First-principles data

Compound	Space group	System	Method	Remark	Result	measured
alpha-bismuth telluride	-	uniaxial [11-20] strain of -1.5%	SevenNet-l3i5+D3(BJ) (machine-learned potential)	-	ΔE vs. the undeformed cell 0.782 meV/atom; uniaxial stress σ (positive in tension) -0.502 GPa	-
tribromoborane (BBr3)	P63/m	-	vdW-DF-cx	-	volume per atom 27.4 Å3/atom	volume 30.65 Å³/atom (diffraction)
ordered Ga0.5Al0.25In0.25P	Cm	-	PBEsol	-	calculated energy gap 0.50 eV	-
MnGaAl	P42/mmc	-	HSE06	doubtful; without LO-TO splitting	highest phonon wavenumber at q = 0 (without LO–TO splitting) 353 cm⁻¹	-
L10 CoPd	-	-	LDA	-	net magnetic moment μ 1.10 μB per atom	CoPd (Fm-3m): saturation moment per atom 1.16 μB (extrapolated to 0 K and infinite field, magnetic induction)
ordered In0.25Al0.75P0.75As0.25	Amm2	-	AM05	-	volume per atom 22.6 Å3/atom	-
V3Cr5	P4/mmm	-	PBEsol	-	wavenumber of the lowest-lying optical phonon at the Brillouin zone centre (negative if imaginary) 85.04 cm⁻¹	-
Nb2VAu9	P-3m1	-	PBEsol	-	K0 167 GPa	-
MnP-type nickel monosilicide	-	+1% (100) biaxial strain	PBEsol	-	calculated energy gap 0.00 eV	unstrained NiSi (Pnma): band gap 0 eV (metallic, no gap)
Zr2GeSiO8	C2/m	-	BEEF-vdW	-	formation energy per atom -2.65 eV atom⁻¹	-
ScPt2Ni	P4/mmm	-	LDA	-	volume per atom 14.1 Å3/atom	-
NbCoRuSi2	I-4m2	-	HSE06	-	calculated energy gap 0.00 eV	-
AlLaSn	P63/mmc	-	SevenNet-0 (machine-learned potential)	-	formation energy per atom -0.61 eV atom⁻¹	-
ordered NaMgSb0.5P0.5	P4/nmm	(2+2) SL	LAK	-	formation energy per atom -0.62 eV atom⁻¹	-
Cd2Be2SSe3	Amm2	-	PBEsol	-	wavenumber of the lowest-lying optical phonon at the Brillouin zone centre (negative if imaginary) 42.90 cm⁻¹; mean high-frequency relative permittivity 6.764; directionally averaged long-wavelength refractive index 2.601	-
In3Ga3Sb2P4	Cm	biaxially strained by +1.6% in the (001) plane, cell otherwise fixed	r²SCAN+SOC	-	calculated energy gap 0.26 eV	-
Zr2Nb2CN	P2/m	-	r²SCAN+D3(BJ)	-	volume per atom 15.0 Å3/atom	-
GaIBr	C2/m	-	HSE06+D3(BJ)	doubtful: the cell and its end members may not have kept one structure	mixing energy relative to GaI2 and GaBr2 in the C2/m structure 8.553 meV/atom	-
KRbNaBiF6	F-43m	-	r²SCAN+D3(BJ)	-	CBM effective mass 1.21 m0	-
ordered Zr0.5Hf0.5NiGe2	P4mm	-	HSE06	-	volume per atom 15.9 Å3/atom	-
stannite CZTSe	-	uniaxial [110] strain of -1.6%	r2SCAN	-	ΔE vs. the undeformed cell 1.384 meV/atom; uniaxial stress σ (positive in tension) -1.213 GPa	-
MgZn2S2Se	I-4m2	under +0.75% shear between [110] and [001]	PET-MAD-S 1.6 (machine-learned potential)	-	average κL at 300 K 13.48 W/m-K; κL (⊥ c, 300 K) 14.79 W/m-K; mean phonon thermal conductivity κph at 300 K, excluding phonon-isotope scattering 14.01 W/m-K	-
AlYO3	P21/m	-	PBEsol	without LO-TO splitting	highest phonon wavenumber at q = 0 (without LO–TO splitting) 717 cm⁻¹	-
B7N4P3	I-4m2	pressure: 3 GPa	PET-OMAD-S (machine-learned potential)	-	volume per atom 8.0 Å3/atom	-